Calculated properties

formula	space group	method	remark	result	measured
TaCoB2	Pnma	DFT-r2SCAN	-	volume 9.4 Å³/atom	-
scheelite-type TlReO4	-	DFT-HSE06	-	theoretical band gap 4.06 eV	-
AlF3	I4132	r2SCAN+rVV10	-	density 2.28 g/cm³; energy above competing phases 160 meV/atom; cohesive energy 5.35 eV/atom	AlF3 (R-3c): cohesive energy = 2067.5 kJ/mol (298 K, enthalpy of atomisation at 298.15 K); AlF3 (trigonal, R-3c): density = 3.1 g/cm³
CsTa(BO3)2	R-3m	DFT-r2SCAN	-	density 3.86 g/cm³; cohesive energy 6.44 eV/atom	-
LiTlBeCl6	P1	r2SCAN+rVV10	-	lowest optical vibration 54 cm⁻¹; highest vibration at Γ, with the longitudinal shift 562 cm⁻¹; total width of the hyperbolic ranges 278 cm⁻¹; lowest polar vibration 54 cm⁻¹	-
ZrBrCl	P-6m2	vdW-DF-cx	-	density 5.00 g/cm³; energy above competing phases 10 meV/atom	-
TlCrO2	R-3m	r2SCAN+U+rVV10	-	largest atomic moment 2.47 μB; magnetisation 0.66 T; size of the spin polarisation at Fermi level 71 %; lead of parallel spins over the best other order 5.1 meV per magnetic atom	-
Ba2AgGa	Amm2	PBEsol with the coupling to phonons	-	Sommerfeld coefficient γ 13.52 mJ/(mol K²)	-
K2LuScS4	P2/m	a calculation of effective masses (r2SCAN on HSE06's structure, without spin-orbit coupling)	-	mean hole mass 0.80 mₑ; density-of-states mass of the electrons 1.34 mₑ; electron mass in the lightest direction 0.55 mₑ; electron mass in the heaviest direction 1.18 mₑ; electrons' distance to the next band at their edge 0.83 eV; density-of-states mass of the holes 1.60 mₑ	-
La4Ir3	I-43d	a learned potential, at 300 K with vibrations, on a structure that the potential relaxed and DFT didn't	-	volume at 300 K with vibrations by a learned potential 25.64 Å³ per atom	-
ZrNBr	R-3m	r2SCAN+rVV10	-	formation energy -1.94 eV/atom	-
PbHgI4	P1	r2SCAN+rVV10	-	depth of the polar well 2.9 meV per atom; barrier to reversing the polarisation 2.9 meV per atom	-
Nb2O5	Cm	DFT-PBEsol	-	net magnetic moment 0.00 μB/atom	-
tetragonal LaNbO4	-	DFT-r2SCAN	without LO-TO splitting	highest zone-center phonon frequency 807 cm-1	LaNbO4 (monoclinic fergusonite, C2/c): highest zone-centre phonon = 803.4 cm⁻¹ (powder, 300 K, Raman spectroscopy)
BaTaTe3	P63/mmc	r2SCAN+rVV10	-	volume 32.1 Å³/atom	-
NiCN2	P63/mmc	DFT-r2SCAN	-	formation energy 0.04 eV/atom	-
InAlO3	P63/mmc	DFT-r2SCAN	-	hole mass in the heaviest direction 3.06 mₑ; holes' distance to the next band at their edge 0.53 eV; electrons' least distance to the next band, among the states near their edge 1.45 eV; holes' least distance to the next band, among the states near their edge 0.12 eV	-
ThCoBi	F-43m	r2SCAN+rVV10	-	volume 23.6 Å³/atom	-
BaIn2Br4	Pmn21	r2SCAN+rVV10	-	net magnetic moment 0.00 μB/atom	-
SbBr2Cl	Cc	PBE+D3	-	electron mass in the lightest direction 0.51 mₑ; electron mass in the heaviest direction 1.01 mₑ; density-of-states mass of the electrons 2.10 mₑ; electrons' distance to the next band at their edge 0.64 eV; electrons' least distance to the next band, among the states near their edge 0.01 eV; hole mass in the lightest direction 0.42 mₑ	-
Y3ThIrI5	Cm	r2SCAN+rVV10	-	largest atomic moment 0.09 μB; magnetisation 0.03 T; size of the spin polarisation at Fermi level 3 %	-
HfZnGeSi	P4/nmm	DFT-r2SCAN	-	density 8.77 g/cm³; energy above competing phases 63 meV/atom; cohesive energy 4.46 eV/atom; states at Fermi level 0.22 per eV per atom	-
HgAs2O6	P-31m	DFT-HSE06	-	theoretical band gap 2.64 eV	-
KSr3UO6	R-3c	DFT-r2SCAN	-	volume 16.6 Å³/atom	-